First-principles data

Formula; Space group; Case; Theory; Magnetic moment [μB per atom]; observed
Sr3Fe2TeO9; P-3m1; -; PBE+U; 0.00; -
C15 Mn2Zr; Fd-3m; -; GGA-PBE; 0.51; -
RuSrO3; Imma; -; LDA; 0.29; RuSrO3 (GdFeO3-type orthorhombic perovskite, Pnma): saturation moment per atom = 0.32 μB (approximate)
CoCl2; -; sheet; LDA; 1.00; -
Ru2BiLaO6; R32; -; GGA-PBEsol; 0.20; -
CuCrO2; C2/m; +0.5% biaxial strain in the (001) plane; HSE; 0.00; -
L12 Fe3Ge; -; -; LDA; 1.47; saturation moment per atom = 1.65 μB (cubic)
Mn2AsBr; P3m1; under 4 GPa; HSE; 0.00; -
FeNi; P3m1; -; revPBE; 1.62; Fe0.5Ni0.5 (alloy, Fm-3m): saturation moment per atom = 1.65 μB (magnetisation)
CoLa2SrO5; I4/mcm; -; r²SCAN; 0.00; -
VAlO2Se2; Cmmm; -; PW91; 0.23; -
Mn3HgTe4; P-3m1; -; LDA; 1.31; -
TiMoHf2O8; P-42m; -; r²SCAN; 0.17; -
PdCo3; P-6m2; -; LDA; 1.30; -
VTiO4; Pnc2; biaxially strained by -3.6% in the (100) plane; r²SCAN; 0.17; -
AlFeZnO4; Imma; -; PBE+U; 0.00; -